Crystal & Symmetry & Case & measured & Functional & Remark & Result \\
\hline
Sr$_2$Ca & R$\bar{3}$m, #166 & - & - & OFR2 & - & DOS within ~0.2 eV of E$_F$ 1.449 states/eV per atom; avg. Fermi velocity v$_F$ 2.998 10⁵ m/s \\
Pb2SnS3 & P-3m1 & - & - & DFT (PBEsol) & - & second-order elastic constant C$_{44}$ 51.71 GPa; VRH Poisson's ratio 0.265; longitudinal wave speed c$_L$ in a polycrystal 3.873 km s⁻¹; isotropic aggregate V$_S$ 2.189 km s⁻¹; Debye temperature from elastic constants 247.9 K \\
HfPdNiAl & P6$_3$mc, #186 & - & - & MACE-MPA-0 (machine-learned potential) & - & second-order elastic constant C$_{44}$ 50.74 GPa; VRH Poisson's ratio 0.336; longitudinal wave speed c$_L$ in a polycrystal 4.871 km s⁻¹; isotropic aggregate V$_S$ 2.420 km s⁻¹; Debye temperature from elastic constants 322.1 K \\
Ca$_4$O$_4$BrCl$_3$ & Cm, #8 & - & - & HSE06+D3(BJ) & doubtful & directional harmonic mean hole mass ⟨1/m$_h$*⟩⁻¹ 2.215 m0 \\
TiAu2 & I4/mmm & -2.4% biaxial strain in the (100) plane & - & DFT-LDA & - & DOS within ~0.2 eV of E$_F$ 0.667 states/eV per atom; avg. Fermi velocity v$_F$ 1.876 10⁵ m/s; spin polarisation in the vicinity of the Fermi level 13.30 %; largest local spin magnetic moment μ$_{spin}$ 0.177 μB \\
Pb$_4$At$_5$I$_3$ & Cm, #8 & - & - & r²SCAN+rVV10 & - & effective mass of electrons 0.26 m0 \\
MoIrGeSi & P4mm, #99 & - & - & DFT (PBEsol) & - & bulk modulus 236 GPa \\
InGa$_3$N$_3$As & P3m1, #156 & - & - & DFT (PBEsol) & - & lowest optical phonon frequency at Γ (imaginary shown as negative) 54.22 1/cm \\
Ti$_3$Rh & Pm$\bar{3}$m, #221 & - & - & hybrid DFT (HSE06) & doubtful & lowest optical phonon frequency at Γ (imaginary shown as negative) -28.90 1/cm \\
Y$_3$Ru$_2$In & P4/mmm, #123 & (110) biaxial strain, ε$_∥$ = +2%, ε$_⊥$ = 0 & - & DFT (PBEsol) & without LO-TO splitting & ω$_{max}$(Γ) 209 1/cm \\
SrPbHf$_2$O$_6$ & Imm2, #44 & - & - & DFT (PBEsol) & - & isotropic aggregate V$_S$ 2.976 km s⁻¹; Debye temperature from elastic constants 413.7 K \\
Cl & P21/c & at 4.5 GPa & - & BEEF-vdW & - & lowest optical phonon frequency at Γ (imaginary shown as negative) 91.53 1/cm \\
LuHBr$_2$ & P6$_3$/mmc, #194 & - & - & rVV10 & - & directional harmonic mean hole mass ⟨1/m$_h$*⟩⁻¹ 1.048 m0; polycrystalline shear modulus in the Voigt-Reuss-Hill approximation 18.42 GPa; polycrystalline Young's modulus (Hill) 46.55 GPa; second-order elastic constant C$_{11}$ 101.2 GPa; second-order elastic constant C$_{12}$ 27.98 GPa \\
HgCdSe$_2$ & Pmc2$_1$, #26 & - & - & PET-OMat-S (machine-learned potential) & without LO-TO splitting & ω$_{max}$(Γ) 175 1/cm \\
RhRuAl$_2$ & Fm$\bar{3}$m, #225 & - & - & BEEF-vdW & - & calculated band gap 0.00 eV \\
Ga$_2$AlN$_3$ & I$\bar{4}$m2, #119 & uniaxial strain ε = +0.8% along [110] & Ga2AlN3 (alloy, P63mc): band gap = 4.09 eV (film, photoluminescence peak) & LC-ωPBE & - & calculated band gap 9.25 eV \\
Hg$_3$Te$_2$Cl$_2$ & I2$_1$3, #199 & - & volume = 29.01 Å³/atom (diffraction) & MACE-MPA-0 (machine-learned potential) & - & volume per atom 32.1 Å^3/atom \\
In$_4$NP$_2$As & Pm, #6 & - & - & TPSSh & - & volume per atom 23.6 Å^3/atom \\
HfPtGe$_2$ & P4/nmm, #129 & keeping the HfCoGe$_2$ lattice & - & hybrid DFT (HSE06) & - & DOS within ~0.2 eV of E$_F$ 0.312 states/eV per atom \\
Cs$_2$ZrCl$_4$Br$_2$ & C2/m, #12 & - & - & vdW-DF2 & - & polycrystalline shear modulus in the Voigt-Reuss-Hill approximation 7.33 GPa; polycrystalline Young's modulus (Hill) 19.14 GPa; VRH Poisson's ratio 0.306; longitudinal wave speed c$_L$ in a polycrystal 2.718 km s⁻¹; isotropic aggregate V$_S$ 1.436 km s⁻¹ \\
Co$_4$Pt & Immm, #71 & keeping the Co$_4$Ni lattice & - & DFT (PBEsol) & - & total magnetic moment per atom 1.32 μB/atom \\
wurtzite InSb & P63mc & -1.5% biaxial strain in the (0001) plane & unstrained InSb (zinc blende, F-43m): highest zone-centre phonon = 180 cm⁻¹ (Raman spectroscopy) & PET-OMAD-S (machine-learned potential) & without LO-TO splitting & ω$_{max}$(Γ) 178 1/cm \\
Mg2Cd2SSe3 & P3m1 & - & - & PET-OMat-S+D3(BJ) (machine-learned potential) & - & lowest optical phonon frequency at Γ (imaginary shown as negative) 29.14 1/cm \\
cubic CdS & F$\bar{4}$3m, #216 & uniaxial strain ε = +0.5% along [001] & unstrained CdS (F-43m): volume = 24.81 Å³/atom (diffraction) & LAK & - & volume per atom 26.6 Å^3/atom \\